First-principles data

[HSE] Ti2NbIr in Ama2: mean density of states in a window of roughly ±0.2 eV centred on EF = 0.641 states/eV per atom
[BEEF-vdW] BaAg4La in F-43m: mean density of states in a window of roughly ±0.2 eV centred on EF = 1.022 states/eV per atom
[r²SCAN] Au3Ag4 in Immm, uniaxial strain ε = +1.2% along [010]: mean density of states in a window of roughly ±0.2 eV centred on EF = 0.228 states/eV per atom, energy relative to the unstrained structure = 0.443 meV/atom, uniaxial stress (tension positive) = 0.697 GPa
[TPSS] Ti2N2S in P-3m1, constrained to the Hf2N2S lattice: mean density of states in a window of roughly ±0.2 eV centred on EF = 0.082 states/eV per atom
[HSE] Ta5Rh in P4/mmm: mean density of states in a window of roughly ±0.2 eV centred on EF = 0.624 states/eV per atom, Hill shear modulus = 69.61 GPa, VRH-averaged elastic modulus E = 189.2 GPa, second-order elastic constant C11 = 289.4 GPa, second-order elastic constant C12 = 215.5 GPa, second-order elastic constant C13 = 177.1 GPa
[GGA-PBEsol] BaCuSnSb in Cmcm: mean density of states in a window of roughly ±0.2 eV centred on EF = 0.384 states/eV per atom, Hill shear modulus = 24.90 GPa, VRH-averaged elastic modulus E = 64.70 GPa, ν_VRH = 0.299, isotropic aggregate VP = 3.542 km/s, vt (polycrystal) = 1.896 km/s
[GGA-PBEsol] Au5InGe in P4/mmm: mean density of states in a window of roughly ±0.2 eV centred on EF = 0.333 states/eV per atom
[optB88-vdW] LaPdSi in P-6m2: mean density of states in a window of roughly ±0.2 eV centred on EF = 0.794 states/eV per atom, Fermi velocity averaged over the Fermi surface = 3.583 10⁵ m/s
[r2SCAN+D3(BJ)] Ba2CuO2F2 in I4/mmm: mean density of states in a window of roughly ±0.2 eV centred on EF = 0.105 states/eV per atom
[HSE12] CaLaAuCu in F-43m: mean density of states in a window of roughly ±0.2 eV centred on EF = 0.494 states/eV per atom, Fermi velocity averaged over the Fermi surface = 6.540 10⁵ m/s
[rSCAN] Ca3AlN3 in P4/mmm: mean density of states in a window of roughly ±0.2 eV centred on EF = 0.257 states/eV per atom
[r²SCAN] zirconium nitride (ZrN) in P-62m: mean density of states in a window of roughly ±0.2 eV centred on EF = 0.662 states/eV per atom, Drude plasma energy ħω_p averaged over directions = 3.652 eV, in-plane Drude plasma frequency = 3.031 eV, unscreened plasma frequency along c = 4.650 eV, bulk resistivity × MFP, directional mean = 11.99 10⁻¹⁶ Ω m², ρλ figure of merit for basal-plane transport = 17.70 10⁻¹⁶ Ω m² [experimental value: ZrN (Fm-3m): plasma energy 7.66 eV (film, 295 K, Drude-Lorentz fit to published optical spectra)]
[r2SCAN+D3(BJ)] Zr4P2Se3S in Pm (remark: doubtful): mean density of states in a window of roughly ±0.2 eV centred on EF = 0.343 states/eV per atom
[HSE] SrZrCu2Zn2 in P-3m1, constrained to the SrZrPt2Zn2 lattice: mean density of states in a window of roughly ±0.2 eV centred on EF = 0.574 states/eV per atom
[AM05] A15 trivanadium silicide in Pm-3n, uniaxial ε_[111] = +1.6%, ε⊥ = 0: mean density of states in a window of roughly ±0.2 eV centred on EF = 1.520 states/eV per atom, energy relative to the unstrained structure = 2.419 meV/atom, uniaxial stress (tension positive) = 4.328 GPa
[WC] platinum digermanide (PtGe2) in Fm-3m: mean density of states in a window of roughly ±0.2 eV centred on EF = 0.455 states/eV per atom, Fermi velocity averaged over the Fermi surface = 7.286 10⁵ m/s
[r²SCAN] ZrNi4Sn in F-43m, constrained to the ZrNi4Zn lattice: mean density of states in a window of roughly ±0.2 eV centred on EF = 0.813 states/eV per atom, Drude plasma energy ħω_p averaged over directions = 2.465 eV, bulk resistivity × MFP, directional mean = 15.88 10⁻¹⁶ Ω m²
[optB86b-vdW] PbGe3 in R3m, constrained to the SnGe3 lattice: mean density of states in a window of roughly ±0.2 eV centred on EF = 0.134 states/eV per atom
[AM05] Co3Al2Ge2 in Immm, +1% equibiaxial strain in (100): mean density of states in a window of roughly ±0.2 eV centred on EF = 0.468 states/eV per atom
[rMS-RPBEl] BaSbAs in Amm2, at p = 3 GPa (remark: doubtful): mean density of states in a window of roughly ±0.2 eV centred on EF = 0.277 states/eV per atom
[LDA] B20 manganese monosilicide, +1.5% equibiaxial strain in (001): mean density of states in a window of roughly ±0.2 eV centred on EF = 0.884 states/eV per atom, spin polarisation in the vicinity of the Fermi level = 5.52 %, largest atomic spin magnetic moment = 1.799 μ_B [experimental value: unstrained MnSi (cubic B20, P213): ordered moment 0.4 μB (for Mn, 0 K)]
[r2SCAN+SOC] AgCuIn in I4mm, -4.5% equibiaxial strain in (100): mean density of states in a window of roughly ±0.2 eV centred on EF = 0.238 states/eV per atom, Fermi velocity averaged over the Fermi surface = 12.22 10⁵ m/s, energy relative to the unstrained structure = 3.629 meV/atom, average in-plane stress (tensile positive) = -0.911 GPa
[v2-sregTM] LaNi2P2 in I4/mmm: mean density of states in a window of roughly ±0.2 eV centred on EF = 0.415 states/eV per atom
[rev-vdW-DF2] ZrGa2Ge in I4/mmm: mean density of states in a window of roughly ±0.2 eV centred on EF = 0.560 states/eV per atom, Fermi velocity averaged over the Fermi surface = 4.950 10⁵ m/s